{"formula": "NbVN2", "sg": "Pmm2", "case": "-0.8% biaxial strain in the (001) plane", "xc": "r²SCAN", "remark": "without LO-TO splitting", "highest Γ-point phonon frequency [1/cm]": 632}
{"formula": "HfNiSi₂", "sg": "Pmm2", "xc": "PET-OMat-S (machine-learned potential)", "remark": "without LO-TO splitting", "highest Γ-point phonon frequency [1/cm]": 471}
{"formula": "ordered In₀.₅Al₀.₅Sb", "sg": "I4̄2d", "case": "+1% biaxial strain in the (001) plane", "xc": "PET-MAD-S 1.6+D3(BJ) (machine-learned potential)", "remark": "without LO-TO splitting", "highest Γ-point phonon frequency [1/cm]": 310}
{"formula": "TaCu", "sg": "C2/m", "xc": "PET-OMat-S (machine-learned potential)", "remark": "without LO-TO splitting", "highest Γ-point phonon frequency [1/cm]": 266}
{"formula": "rutile O₂Sn", "sg": "P4₂/mnm", "experiment": "highest zone-centre phonon = 776 cm⁻¹ (rutile, B2g Raman)", "xc": "PBE+D3", "remark": "without LO-TO splitting", "highest Γ-point phonon frequency [1/cm]": 700}
{"formula": "O₆Pb₂TiZr", "sg": "Pmm2", "xc": "MACE-MPA-0 (machine-learned potential)", "remark": "doubtful: it relaxed to a cell whose proportions differ from the given one's by over 8%; without LO-TO splitting", "highest Γ-point phonon frequency [1/cm]": 739}
{"formula": "HgSe₂Te₂Zn₃", "sg": "Pmm2", "case": "+0.5% uniaxial strain along [100]", "xc": "Stillinger-Weber (force field)", "remark": "without LO-TO splitting", "highest Γ-point phonon frequency [1/cm]": 307}
{"formula": "SrPbZr2O6", "sg": "I-42m", "case": "+3% biaxial strain in the (001) plane, other dimensions held", "xc": "GGA-PBEsol", "remark": "without LO-TO splitting", "highest Γ-point phonon frequency [1/cm]": 748}
{"formula": "cubic GeO₃Ti", "xc": "SevenNet-l3i5 (machine-learned potential)", "remark": "without LO-TO splitting", "highest Γ-point phonon frequency [1/cm]": 556}
{"formula": "ordered Si₀.₅Ge₀.₅", "sg": "Ama2", "case": "+1.5% shear strain between [001] and [010]", "experiment": "Si0.5Ge0.5 (diamond-type random alloy, Fd-3m): highest zone-centre phonon = 490 cm⁻¹ (film, 300 K, Raman scattering)", "xc": "GGA-PBE", "remark": "without LO-TO splitting", "highest Γ-point phonon frequency [1/cm]": 459}
{"formula": "O₆Pb₂ScTa", "sg": "Amm2", "case": "+3.6% biaxial strain in the (010) plane, other dimensions held", "experiment": "unstrained O6Pb2ScTa (Fm-3m): highest zone-centre phonon = 823 cm⁻¹ (single crystal, Raman scattering)", "xc": "SevenNet-l3i5 (machine-learned potential)", "remark": "without LO-TO splitting", "highest Γ-point phonon frequency [1/cm]": 655}
{"formula": "Li₂Nb₂S₇Sr", "sg": "I4/mmm", "xc": "MACE-MPA-0 (machine-learned potential)", "remark": "without LO-TO splitting", "highest Γ-point phonon frequency [1/cm]": 411}